cubic BAs (F-43m), +1% biaxial strain in the (001) plane, other dimensions held by PBE -> calculated energy gap 1.1 eV; vs experimental value: unstrained BAs (zincblende, F-43m): band gap = 1.82 eV
Cs$_2$ScTlCl$_6$ (No. 225) by HSE06 -> calculated energy gap 4.5 eV
Fe$_2$Co$_3$Ni (No. 8), +1.5% biaxial strain in the (100) plane by PBE -> calculated energy gap 0.0 eV
Cs$_2$AgYCl$_6$ (No. 225) by HSE06@PBE -> calculated energy gap 5.3 eV
ordered Ge$_{0.5}$Si$_{2.5}$N$_4$ (No. 82), +1.5% biaxial strain in the (100) plane by optB88-vdW -> calculated energy gap 3.6 eV
BiScO$_3$ (bismuth scandate) (No. 160) by HSE06 -> calculated energy gap 4.2 eV
BaSr2Sn3O9 (P4/mmm) by r2SCAN+rVV10 -> calculated energy gap 2.0 eV
Bi$_4$AsO$_4$Br (No. 12), at 2 GPa by LDA -> calculated energy gap 0.0 eV
ordered Ta$_{0.75}$Nb$_{0.25}$NO (No. 8) by HSE06@PBE -> calculated energy gap 3.4 eV
Ga2TeSe (P-6m2) by HSE06 -> calculated energy gap 0.7 eV; vs experimental value: GaTe0.5Se0.5 (alloy, monoclinic, C2/m): band gap = 1.8 eV (nanostructure, photoluminescence)
SrLiSn (No. 194), +1.5% biaxial strain in the (0001) plane by TPSS -> calculated energy gap 0.0 eV
B$_6$N$_5$As (No. 8), at 8 GPa by LAK -> calculated energy gap 1.1 eV
Ba$_2$TiSnO$_6$ (No. 123), +2.4% biaxial strain in the (001) plane, other dimensions held by SCAN -> calculated energy gap 2.4 eV
Mn$_2$SbPb (No. 187), +2% biaxial strain in the (0001) plane by PBE -> calculated energy gap 0.0 eV
KO$_3$Br (No. 160), -3% biaxial strain in the (0001) plane by GW (G0W0 from PBE) -> calculated energy gap 6.5 eV
BN (boron nitride) (No. 216), +2.4% uniaxial strain along [110], other dimensions held by GW (G0W0 from PBE) -> calculated energy gap 5.8 eV; vs experimental value: unstrained BN (zincblende, F-43m): band gap = 6.4 eV (300 K, indirect)